First-principles data

Q: What does DFT (PBEsol) give for germanium monosulfide [R3m, no. 160] (uniaxially strained by +2% along [0001])?
A: The calculated energy band gap is 0.3 eV.
Experimentally, unstrained GeS (orthorhombic, Pnma) has a band gap of 1.65 eV (direct).

Q: What does PET-OMAD-S (machine-learned potential) give for Ti6BSi2 [P-62m] (+2% biaxial strain in the (0001) plane)?
A: The strain energy is 9.140 meV per atom and the mean in-plane stress (negative in compression) is 4.984 GPa.

Task: estimate the DFT (LDA) result for Sc2AlN3 [Immm] (+1.5% biaxial strain in the (001) plane).
Answer: mh* (harmonic average over directions) 0.433 m_0, strain energy 7.309 meV per atom and mean in-plane stress (negative in compression) 7.592 GPa

Task: estimate the CHGNet 0.3.0 (machine-learned potential) result for a 2D slab of WSSe (remark: without LO-TO splitting).
Answer: highest optical phonon frequency at Γ 392 cm-1

Task: estimate the DFT (PBEsol) result for lanthanum ferrite [R-3c, no. 167] (magnetic moments reversed on every other (0001) plane) (remark: doubtful).
Answer: energy relative to the ferromagnetically initialized state 73.84 meV per Fe atom

Q: What does DFT (LDA) give for sulfur [P3₁21, no. 152]?
A: The modulus of rigidity (Hill average) is 11.20 GPa, the Young's modulus (Voigt–Reuss–Hill average) is 28.87 GPa, the C11 is 20.23 GPa, the C12 is 9.25 GPa and the C13 is 21.65 GPa.
As measured, S (Fddd) has a Young's modulus of 19.5 GPa. As measured, S (orthorhombic, Fddd) has a shear modulus of 5.3 GPa (single crystal, 298 K, isotropic aggregate value).

Q: What does MACE-MPA-0+D3(BJ) (machine-learned potential) give for ZnSn₃O₄ [P4mm, no. 99] (remark: doubtful: the cell is unstable against strain in DFT)?
A: The C11 is 89.78 GPa, the C12 is 69.38 GPa, the C13 is 19.79 GPa, the C33 is 25.20 GPa and the C44 is -14.07 GPa.

Task: estimate the DFT (PBEsol) result for SiGe₅N₈ [Cc, no. 9] ((001) in-plane biaxial strain of -2.4%, no out-of-plane cell relaxation).
Answer: ⟨dNN⟩ 1.776 Å, minimum distance from Si to its nearest neighbors 1.708 Å and distance from silicon to the furthest atom in its first coordination sphere 1.731 Å

Task: estimate the DFT (PBE) result for PbGe₇ [P3m1, no. 156] (uniaxially strained by -1% along [0001]).
Answer: unit cell dimension a 4.176 Å, c-axis length 13.72 Å, crystal density 5.737 g/cm³, ⟨dNN⟩ 2.523 Å, minimum distance from Pb to its nearest neighbors 2.666 Å and distance from lead to the furthest atom in its first coordination sphere 2.734 Å

Task: estimate the SCAN result for rock salt lithium bromide [Fm-3m, no. 225].
Answer: V/N 21 Å^3/atom
Experiment gives it a volume of 20.81 Å³/atom (diffraction).

Task: estimate the Stillinger-Weber (force field) result for wurtzite CdTe [P63mc] (remark: without LO-TO splitting).
Answer: highest optical phonon frequency at Γ 204 cm-1
As measured, CdTe (F-43m) has a highest zone-centre phonon of 141 cm⁻¹ (Raman scattering).

Q: What does DFT (PBE) give for Ti₃Co₂₀B₆ [Fm-3m, no. 225]?
A: The V/N is 10 Å^3/atom.